Computed values

| formula | symmetry | case | experiment | theory | remark | result |
|---|---|---|---|---|---|---|
| Ba3GeS5 | Pnma | - | - | HSE06 | - | E_f -1.77 eV/atom |
| Ba4Ga4Se12Sn | No. 114 | - | volume = 28.69 Å³/atom (153 K, diffraction) | r2SCAN | - | cell volume per atom 29.6 Å³ per atom |
| MnP-type PtGe | Pnma | - | formation enthalpy = -90.79 kJ/mol (direct synthesis calorimetry) | r2SCAN+rVV10 | - | E_f -0.47 eV/atom |
| marcasite-type As2Os | - | - | - | optB88-vdW | - | E_f -0.19 eV/atom |
| L21 HfInPd2 | - | - | - | optB86b-vdW | - | cell volume per atom 17.5 Å³ per atom |
| weissbergite (TlSbS2) | P-1 | - | volume = 26.66 Å³/atom (diffraction) | BLYP | - | cell volume per atom 35.4 Å³ per atom |
| CdI2-type titanium ditelluride | - | - | - | optB88-vdW | - | net spin moment 0.00 μ_B/atom |
| D022 vanadium trialuminide | No. 139 | - | - | HSE06+D3 | - | spin contribution to the V magnetic moment 0.00 μB |
| rock-salt nickel oxide | - | - | formation enthalpy = -239.7 kJ/mol (298.15 K) | rev-vdW-DF2 | - | E_f -0.74 eV/atom |
| scheelite strontium tungstate | - | - | - | HSEsol | - | clamped-ion dielectric permittivity ε(∞) 3.30 |
| β-gallium oxide | - | on the r2SCAN structure | band gap = 4.9 eV (monoclinic) | r2SCAN0 | - | calculated Eg 5.36 eV |
| Ba3Gd2P4S16 | Pbcn | - | - | PBE0 | in its own antiferromagnetic order | net spin moment 0.00 μ_B/atom |
| rubidium chlorate | No. 160 | - | volume = 17.51 Å³/atom (diffraction) | revPBE+D3 | - | cell volume per atom 18.8 Å³ per atom |
| L12 ZrRh3 | Pm-3m | - | Debye temperature = 436 K (calorimetric) | r2SCAN+D3 | - | longitudinal sound speed cl 6.06 km s⁻¹; shear-wave speed 3.37 km s⁻¹; ΘD 451 K |
| AsSeI | P21/c | - | volume = 30.09 Å³/atom (diffraction) | r2SCAN+rVV10 | - | cell volume per atom 30.1 Å³ per atom |
| L12 Au3Pd | - | - | - | revPBE+D3 | - | a-axis lattice constant 4.021 Å |
| spinel zinc gallate | No. 227 | - | - | r2SCAN+rVV10 | - | cell volume per atom 10.2 Å³ per atom |
| CdI6Tl4 | No. 128 | - | - | r2SCAN+rVV10 | - | atomization energy per atom 2.51 eV/atom |
| yttrium disilicide | No. 191 | - | - | BEEF-vdW, with its ensemble's spread | - | E_f -0.50 eV/atom |
| osmium | No. 194 | - | shear modulus = 275.2 GPa (single crystal, Hill average of measured single-crystal constants), Young's modulus = 675.2 GPa (single crystal, Hill average of measured single-crystal constants), Poisson's ratio = 0.253 (A3 (hcp)), C11 = 749.5 GPa (single crystal, 300 K), C12 = 229.9 GPa (single crystal, 300 K), C13 = 217.8 GPa (single crystal, 300 K) | HSE06+D3 | - | isotropic shear modulus 329 GPa; isotropic Young's modulus 807 GPa; ν_iso 0.224; C11 900 GPa; C12 264 GPa; C13 260 GPa |
| zinc-blende copper(I) chloride | - | - | bulk modulus = 39.8 GPa (from measured elastic constants) | MS2 | - | bulk elastic modulus 54 GPa |
| perovskite KMgF3 | Pm-3m | - | refractive index = 1.392 (at 589 nm) | PBEsol | of the electrons alone, at long wavelengths | real part of the refractive index 1.46; double refraction 0.000 |
| FeAl2O4 | Fd-3m | - | - | PBEsol | in its own antiferromagnetic order | net spin moment 0.00 μ_B/atom |
| PdCrO2 | R-3m | - | ordered moment = 2.2 μB (for Cr, at 2 K, by neutron diffraction, on a single crystal) | LDA | - | spin contribution to the Cr magnetic moment 1.89 μB |
| lacunar spinel GaSe8V4 | No. 216 | - | band gap = 0.17 eV (cubic lacunar spinel, single crystal, 300 K, infrared reflectivity) | HSEsol | - | calculated direct band gap 0.71 eV |
| fergusonite lanthanum niobate | - | - | static permittivity = 19.3 (ceramic, microwave frequency) | B3LYP | - | static εr 15.8 |
| Ge3Mo5 | No. 193 | - | - | AM05 | - | a-axis lattice constant 7.366 Å; c-axis length 5.075 Å |
| Ag2Lu | No. 139 | - | - | MS2 | - | cell volume per atom 19.7 Å³ per atom |
| delafossite cuprous chromite | - | - | formation enthalpy = -670.8 kJ/mol (delafossite 3R, powder, 298 K, third-law analysis of literature emf data with measured heat capacity) | PBEsol | - | E_f -1.44 eV/atom |
| AsCV2 MAX phase | - | - | Debye temperature = 444 K (211 MAX phase, calorimetric) | r2SCAN+D4 | - | longitudinal sound speed cl 7.69 km s⁻¹; shear-wave speed 4.45 km s⁻¹; ΘD 644 K |
| Ge3La5 | No. 193 | - | - | r2SCAN+D4 | - | spin contribution to the La magnetic moment 0.15 μB |
| hexagonal chromium monohydride | - | - | - | r2SCAN+D4 | - | isotropic shear modulus 102 GPa; isotropic Young's modulus 222 GPa; ν_iso 0.0853; C11 217 GPa; C12 7.9 GPa; C13 37.8 GPa |